DFT results

formula; symmetry; case; method; remark; result; measured
ordered Ba2.5Sr0.5LaSn4; I4/mmm; -; PET-MAD-S 1.6 (machine-learned potential); -; volume 35.7 Å3/atom; -
F2 O6 P2 Ti1; P-3; -; mBEEF; doubtful; CBM effective mass 2.54 mₑ; -
As2 Ba1 O8 Ti1; P-3; ε_biax = +3% in the (0001) plane; HSE06; -; calculated band gap E_g 4.45 eV; -
kyanite (Al2SiO5); -; ε_biax = +2% in the (001) plane; DD-r2SCANH; doubtful: a label or description may not fit the structure that was computed; calculated E_g^dir 9.488 eV; unstrained Al2SiO5 (kyanite, P-1): band gap = 9.4 eV (300 K, normal-incidence specular reflectance)
ordered ZrS1.5Se0.5; Fmm2; at 16 gigapascals; rVV10; -; calculated band gap E_g 0.00 eV; -
hexagonal-diamond germanium; -; -; r²SCAN; doubtful: the gap is so narrow that the bands may be crossed or inverted; calculated E_g^dir 0.097 eV; -
Mg2Si3; Pnnm; -; PBEsol; -; calculated band gap E_g 0.00 eV; -
Bi1 In1 Te1 Zn1; R3m; -; r²SCAN; -; N(E) within ~0.2 eV of E_F 0.027 states/eV per atom; -
TiS; P-6m2; at 16 GPa; r²SCAN; -; volume strain ε_V -8.612 %; -
ordered Ga0.625Al0.375Se0.875S0.125; P3m1; -; r2SCAN+D3(BJ); doubtful; CBM effective mass 0.28 mₑ; -
Ba4Cu2Au; P-1; P-1 order; PBEsol; -; "N(E) within ~0.4 eV of E_F 0.824 states/eV per atom; energy relative to the ordered C2/m structure -12.88 meV atom⁻¹"; -
Ir7 Pt1; Fmm2; +3% uniaxial strain parallel to [001]; PET-OMAD-S (machine-learned potential); -; volume 14.4 Å3/atom; -
Ge2 Ta1 V2; P4/mbm; -; r²SCAN; -; N(E) within ~0.2 eV of E_F 0.757 states/eV per atom; -
WPbO4; P213; -; r²SCAN; -; volume 16.8 Å3/atom; WPbO4 (I41/a): volume = 14.81 Å³/atom (290 K, diffraction)
VS2H; R3m; +2% uniaxial strain along [1-100]; HSE06+D3; -; volume 13.2 Å3/atom; -
Co1 Ni2 Pt1 Si4; Pm; -1% uniaxial strain parallel to [100]; r²SCAN; doubtful; energy difference ΔE with respect to the unstrained lattice 0.880 meV atom⁻¹; -
C2 Rh1 U2; I4/mmm; -; PBEsol+SOC; doubtful; net magnetic moment μ 0.17 Bohr magnetons per atom; -
C4 Mo2 Si1 Ti1; P3m1; -; PBEsol; without LO-TO splitting; highest optical phonon frequency at Γ 727 1/cm; -
Ba4 Se10 Zr3; I4/mmm; -; r2SCAN+D3(BJ); -; volume 29.6 Å3/atom; -
Mg6 O2 Os1 S6; I4/mmm; -; r2SCAN+rVV10; -; net magnetic moment μ 0.13 Bohr magnetons per atom; -
Bi1 La1 O2; R-3m; -; vdW-DF-C09; -; E_f -2.48 eV atom⁻¹; -
Be1 Hg2 S1 Te2; I-4m2; -; r²SCAN; -; wavenumber of the lowest-lying optical phonon at the Brillouin zone centre (negative if imaginary) 20.33 1/cm; -
atokite (Pd3Sn); -; ε_biax = +1.5% in the (111) plane; LDA; -; "energy difference ΔE with respect to the unstrained lattice 6.625 meV atom⁻¹; average in-plane normal stress (+ tensile, − compressive) 4.433 GPa"; -
Al2 Se5; C2/m; at 3 gigapascals; r2SCAN+rVV10; -; volume 22.6 Å3/atom; -
Ag2HfSO6; Fm-3m; at 10 GPa; PBEsol; -; CBM effective mass 0.33 mₑ; -
Au4 In3 Sb1; Cmmm; -; r²SCAN; -; calculated band gap E_g 0.00 eV; -
Mn8 Sn1; I4/mmm; -1% uniaxial strain parallel to [001]; LDA; -; N(E) within ~0.2 eV of E_F 1.163 states/eV per atom; -
Ag6CdGa; P4/mmm; on the lattice of Ag6ZnGa; r²SCAN; -; incompressibility 123 GPa; -
bismuth monosulfide; P-3m1; -; rev-vdW-DF2; -; volume 27.4 Å3/atom; -
Bi1 Br2 Ca8 Sb1 Te4; C222; -; PBEsol; -; calculated band gap E_g 0.36 eV; -
Pd9 Re2 Zr1; P4/mmm; -; LDA; -; net magnetic moment μ 0.14 Bohr magnetons per atom; -
Ag1 Se1; I4/m; -; PET-OMAD-S (machine-learned potential); -; volume 23.5 Å3/atom; -